DFT results

r2SCAN+rVV10 run on tetragonal KMnF3 (I4/mcm) finished: largest local moment = 4.19 Bohr magnetons, net magnetization = 0.00 T, energy gain of the FM state over the most stable alternative spin configuration = -51 meV per magnetic atom [experimental value: KMnF3 (Pnma): ordered moment = 4.8 μB (for Mn, 10 K, neutron powder diffraction)]
r2SCAN+rVV10 run on K5CuAs2 (P63/mmc) finished: energy released on O2 uptake = 6.97 eV per molecule, relative mass taken up as O2 in the first step = 11.7 %
r2SCAN meta-GGA run on CaLaFeAs4 (Fmm2) finished: volumetric mass density = 5.44 g/cc, formation energy with respect to competing phases = 100 meV/atom, atomization energy per atom = 4.02 eV per atom, total DOS at the Fermi energy = 0.11 per eV per atom
r2SCAN meta-GGA run on Gd6CoTe2 (P-62m) finished: volumetric mass density = 8.45 g/cc, formation energy with respect to competing phases = 29 meV/atom, atomization energy per atom = 4.43 eV per atom, total DOS at the Fermi energy = 0.83 per eV per atom
r2SCAN meta-GGA run on Ti3Ta2N6 (I-4m2) finished: net spin moment = 0.00 μ_B/atom
r2SCAN meta-GGA run on W4Os3B3 (P6_3mc), no spin finished: incompressibility = 355 GPa
HSE06+D3 run on TiSiSe3 (R-3) finished: V/N = 21.5 A^3/atom
HSE06 hybrid DFT run on Rb2KLuF6 (Fm-3m) finished: calculated band-gap energy = 7.96 eV
r2SCAN+rVV10 run on Be3O2F2 (Cmc21) finished: net spin moment = 0.00 μ_B/atom
r2SCAN meta-GGA run on UCo2Ge2 (I4/mmm) finished: net spin moment = 0.06 μ_B/atom
r2SCAN meta-GGA run on Heusler Rh2MnSn finished: volumetric mass density = 10.31 g/cc, atomization energy per atom = 4.94 eV per atom, total DOS at the Fermi energy = 0.29 per eV per atom
r2SCAN meta-GGA run on BaHgSiTe4 (I222) finished: formation enthalpy = -0.72 eV per atom